Se8IBr (P1)
functional: optB86b-vdW
volume per atom: 27.4 Å³ per atom

MnSbO4 (P2/c)
functional: DFT (PBEsol)
volume per atom: 10.8 Å³ per atom

Cs2AgAuCl6 (Fm-3m)
functional: r²SCAN+rVV10
volume per atom: 26.6 Å³ per atom
expt.: volume = 28.53 Å³/atom (diffraction)

Th2Al3C4 (P3m1)
functional: DFT (PBE)
volume per atom: 14.8 Å³ per atom

ScRh3B (P3m1), non-spin-polarized
functional: r2SCAN meta-GGA
volume per atom: 14.0 Å³ per atom
expt.: ScRh3B (Pm-3m): volume = 13.56 Å³/atom (diffraction)

Eu2HClF2 (Pmn2_1)
functional: r2SCAN meta-GGA
volume per atom: 17.2 Å³ per atom

marcasite-type iron diselenide
functional: DFT (PBE)
volume per atom: 16.6 Å³ per atom
expt.: volume = 16.51 Å³/atom (148 K, diffraction)

Y6NiC3 (P-3m1)
functional: r2SCAN meta-GGA
volume per atom: 21.9 Å³ per atom

iron(II) fluoride (I4_1/amd)
functional: r²SCAN+U
volume per atom: 15.5 Å³ per atom
expt.: FeF2 (P42/mnm): volume = 12.16 Å³/atom (diffraction)

BaRhSi (P4/nmm)
functional: r²SCAN+rVV10
volume per atom: 27.9 Å³ per atom

CaFe2N3 (Cmc2_1)
functional: r2SCAN meta-GGA
volume per atom: 12.5 Å³ per atom

BaMgSi (Pnma)
functional: r2SCAN meta-GGA
volume per atom: 27.9 Å³ per atom
expt.: BaMgSi (P4/nmm): volume = 27.88 Å³/atom (diffraction)

TiVCS (P-3m1)
functional: r2SCAN meta-GGA
volume per atom: 11.9 Å³ per atom

K2CoI4 (P2_1/m)
functional: r²SCAN+rVV10
volume per atom: 39.4 Å³ per atom

potassium dicyanamide (R3)
functional: r2SCAN meta-GGA
volume per atom: 13.1 Å³ per atom
expt.: KC2N3 (P21/c): volume = 15.18 Å³/atom (diffraction)

KPt(PO4)2 (C2/m)
functional: r2SCAN meta-GGA
volume per atom: 13.7 Å³ per atom

ZrV2Sn (Fm-3m)
functional: r2SCAN meta-GGA
volume per atom: 18.1 Å³ per atom

Ca2PbIrO6 (R3)
functional: r2SCAN meta-GGA
volume per atom: 13.5 Å³ per atom

Cr3O4(OH)2 (Cm)
functional: r2SCAN meta-GGA
volume per atom: 8.6 Å³ per atom

K3Sb7 (P63mc)
functional: r2SCAN meta-GGA
volume per atom: 53.7 Å³ per atom

Mg2SeI2 (Ibam)
functional: r2SCAN meta-GGA
volume per atom: 32.4 Å³ per atom

CaAuIn2 (Cmcm)
functional: r2SCAN meta-GGA
volume per atom: 23.6 Å³ per atom
expt.: volume = 23.29 Å³/atom (diffraction)

Sr3CaSiI4 (C2/m)
functional: r²SCAN+rVV10
volume per atom: 39.3 Å³ per atom

La5Re2O12 (C2/m)
functional: r2SCAN meta-GGA
volume per atom: 15.4 Å³ per atom

cesium lithium tungstate (P2/c)
functional: r2SCAN meta-GGA
volume per atom: 15.7 Å³ per atom

Cs2S (P42/mnm)
functional: DFT (PBE)
volume per atom: 55.9 Å³ per atom
expt.: Cs2S (Pnma): volume = 39.93 Å³/atom (diffraction)

Ra2LaBiO6 (R-3)
functional: r²SCANh
volume per atom: 17.4 Å³ per atom

Li2PtAs2 (P2_1/c)
functional: r²SCAN+rVV10
volume per atom: 16.9 Å³ per atom

layered perovskite potassium tetrafluorozincate
functional: r²SCAN+rVV10
volume per atom: 15.0 Å³ per atom
expt.: volume = 15.42 Å³/atom (diffraction)

Pt2VGa (I4/mmm)
functional: r2SCAN meta-GGA
volume per atom: 14.6 Å³ per atom

ZnI2 (I-42d)
functional: r²SCAN+rVV10
volume per atom: 36.1 Å³ per atom

RbB6H (Pm-3m)
functional: r2SCAN meta-GGA
volume per atom: 10.4 Å³ per atom